Calculated properties

Q: What does HSE06 give for hexagonal LiNbTe<sub>2</sub> in P6<sub>3</sub>/mmc, No. 194 (remark: without LO-TO splitting)?
A: The highest-frequency Γ mode without LO–TO splitting is 343 cm^-1.

Q: What does SevenNet-0 (machine-learned potential) give for tetragonal Ru<sub>2</sub>Ni<sub>4</sub>Al<sub>3</sub>Ge<sub>3</sub> in I4/mmm, No. 139?
A: The ΔH<sub>f</sub> is -0.5 eV/atom.

Task: estimate the r2SCAN result for rhombohedral potassium dichloroargentate(I) in R-3m, No. 166 (remark: without LO-TO splitting).
Answer: highest-frequency Γ mode without LO–TO splitting 322 cm^-1

Task: estimate the HSE06 result for hexagonal LiSrP in P6<sub>3</sub>/mmc, No. 194.
Answer: ΔH<sub>f</sub> -1.1 eV/atom

Task: estimate the PBEsol result for hexagonal vanadium(IV) selenide in P6<sub>3</sub>mc, No. 186 (remark: doubtful: it includes the strain energy of another functional's geometry).
Answer: ΔH<sub>f</sub> -0.7 eV/atom

Task: estimate the HSE12 result for Au2Ag8InSb in C2/m (at 2.5 GPa) (remark: doubtful).
Answer: density of states within about 0.4 eV of the Fermi energy 0.196 states/eV per atom

Q: What does PBEsol give for orthorhombic PdCuZn<sub>2</sub> in Pmmn, No. 59?
A: The e-ph coupling constant is 0.290 and the electron mean free path (EMFP) at 300 K is 15.64 nm.

Task: estimate the PBEsol+SOC result for monoclinic Mg<sub>2</sub>TiTaN<sub>4</sub> in P2/m, No. 10.
Answer: density of states within about 0.2 eV of the Fermi energy 0.247 states/eV per atom

Task: estimate the rev-vdW-DF2 result for KSnSeS2 in P1 (remark: doubtful: it includes the strain energy of another functional's geometry).
Answer: mixing energy relative to KSnS<sub>3</sub> and KSnSe<sub>3</sub> in the P-1 structure 9.920 meV/atom

Q: What does r2SCAN give for trigonal BaSr<sub>2</sub>ZrAl<sub>2</sub>O<sub>9</sub> in P-3m1, No. 164 (-0.5% biaxial strain in the (0001) plane)?
A: The calculated band gap E<sub>g</sub> is 0.0 eV.

Q: What does rVV10 give for tetragonal V<sub>2</sub>MoWO<sub>10</sub> in P-4, No. 81 (remark: not the ground state)?
A: The bulk elastic modulus is 33 GPa.

Q: What does HSE06 give for orthorhombic Sr<sub>2</sub>CoIrIn<sub>4</sub> in Amm2, No. 38 (remark: without LO-TO splitting)?
A: The highest-frequency Γ mode without LO–TO splitting is 173 cm^-1.

Task: estimate the PBEsol result for SiC in Imm2 (at 8 GPa) (remark: without LO-TO splitting).
Answer: highest-frequency Γ mode without LO–TO splitting 971 cm^-1
Experiment gives SiC (3-layer polytype, F-43m) at ambient pressure a highest zone-centre phonon of 795 cm⁻¹ (Raman).

Task: estimate the MS-B86bl result for rhombohedral Ga<sub>2</sub>Al<sub>3</sub>N<sub>3</sub>P<sub>2</sub> in R3m, No. 160 (at 7.5 GPa).
Answer: density of states within about 0.2 eV of the Fermi energy 0.088 states/eV per atom

Task: estimate the r2SCAN result for hexagonal ordered LaZn<sub>0.5</sub>Cd<sub>1.5</sub> in P-6m2, No. 187.
Answer: density 7.297 g cm⁻³, average distance from each atom to its closest neighbor 3.042 angstrom, cell parameter a 4.988 angstrom, unit-cell edge length c 7.186 angstrom, average distance d<sub>avg</sub> from Cd to the 3 nearest atoms 2.880 angstrom and average distance d<sub>avg</sub> from Zn to the 3 nearest atoms 2.880 angstrom

Q: What does HISS give for orthorhombic CuC<sub>4</sub>N<sub>3</sub> in Ima2, No. 46?
A: The calculated band gap E<sub>g</sub> is 4.8 eV.

Q: What does r2SCAN give for LuScS2O6ClF in Pm?
A: The density is 3.691 g cm⁻³, the average distance from each atom to its closest neighbor is 1.745 angstrom, the cell parameter a is 4.790 angstrom, the b lattice parameter is 6.650 angstrom, the unit-cell edge length c is 6.169 angstrom and the interaxial angle β in the conventional cell is 95.90 deg.

Task: estimate the HSE06 result for tetragonal NbIrAl<sub>2</sub> in P4/mmm, No. 123.
Answer: density of states within about 0.2 eV of the Fermi energy 0.208 states/eV per atom and mean magnitude of the group velocity on the Fermi surface 9.199 10⁵ m/s

Task: estimate the WC result for monoclinic Pb<sub>3</sub>SnSe<sub>4</sub> in C2/m, No. 12 (on the lattice of Pb3SnS4).
Answer: calculated band gap E<sub>g</sub> 0.0 eV

Q: What does PBEsol give for Ti4MoV3C4 in R3m?
A: The density of states within about 0.4 eV of the Fermi energy is 0.858 states/eV per atom.

Task: estimate the HSE06 result for rhombohedral Zr<sub>2</sub>SbS in R3m, No. 160.
Answer: calculated band gap E<sub>g</sub> 0.0 eV

Task: estimate the HISS result for tetragonal Ag<sub>5</sub>Al in P4/mmm, No. 123.
Answer: density of states within about 0.2 eV of the Fermi energy 0.236 states/eV per atom

Task: estimate the r2SCAN result for hexagonal SrAu<sub>3</sub>Ga<sub>2</sub> in P6/mmm, No. 191.
Answer: ρ<sub>0λ</sub> along c 9.437 10⁻¹⁶ Ω m²

Q: What does PBEsol give for rhombohedral CdSnPAs in R3m, No. 160?
A: The lowest zone-center optical phonon frequency (negative if imaginary) is 45.05 cm^-1.

Task: estimate the WC result for NbNiSi in P-62m.
Answer: density of states within about 0.2 eV of the Fermi energy 0.804 states/eV per atom

Q: What does HSE06 give for cubic ZrRhSb in F-43m, No. 216?
A: The calculated band gap E<sub>g</sub> is 1.5 eV.

Task: estimate the r2SCAN+SOC result for CuHgAl4 in P4/mmm.
Answer: V/N 18 Å3/atom

Q: What does HSE06 give for rhombohedral Mo<sub>4</sub>Sn<sub>3</sub>PbO<sub>16</sub> in R3, No. 146?
A: The calculated band gap E<sub>g</sub> is 4.3 eV.

Task: estimate the PBEsol result for trigonal Ba<sub>3</sub>SrTa<sub>2</sub>O<sub>9</sub> in P-3m1, No. 164 (-1.2% biaxial strain in the (10-10) plane).
Answer: V/N 15 Å3/atom
Measurements on unstrained Ba3SrTa2O9 (P63/mmc) find a volume of 16.34 Å³/atom (diffraction).

Task: estimate the r2SCAN result for cubic Ca<sub>3</sub>ZnO in Pm-3m, No. 221 (remark: without LO-TO splitting).
Answer: highest-frequency Γ mode without LO–TO splitting 287 cm^-1

Q: What does PBEsol give for tetragonal WRh<sub>2</sub>Cu in I4/mmm, No. 139?
A: The intrinsic resistivity at 300 K is 9 μΩ·cm.

Task: estimate the HSE06 result for rhombohedral Sn<sub>2</sub>Si<sub>7</sub>C in R3m, No. 160.
Answer: ΔH<sub>f</sub> 0.3 eV/atom